Calculated properties

rSCAN predicts that a sheet of Al3BN4 has a computed energy band gap of 3.5 eV.

r2SCAN+rVV10 gives a (100) film of GeTe (about 12 Å thick, with Sn for the outermost Ge) a computed energy band gap of 0.0 eV.

HSE06@PBE gives a sheet of SnGeSe4 a computed energy band gap of 0.8 eV.

SevenNet-l3i5 (machine-learned potential) gives ordered Hf0.5Zr0.5O2 (#4) a heat of formation of -3.4 eV per atom.

LDA gives PbInPtNa(110) surface (#216) (9.7 Å film) a work function of 3.3 eV.

r²SCAN predicts that ordered Si0.5Ge0.5 (#45) has a DOS near E_F (about ±0.2 eV) of 0.074 states/eV per atom.

PW91 gives Pb on the Li site (3-fold site) in SnLi8O6 (#148) (12.5% Pb) (remark: doubtful: the moment doesn't fit the electron count, so bands are partly filled on this k-mesh) a computed widest gap in the density of states around E_F of 1.124 eV and a computed E_gap (HOMO-LUMO) of 0.000 eV.

PBEsol predicts that MoP (#187) has a volume of 14 Å³ per atom. Measurements on MoP (P-6m2) find a volume of 14.35 Å³/atom (diffraction).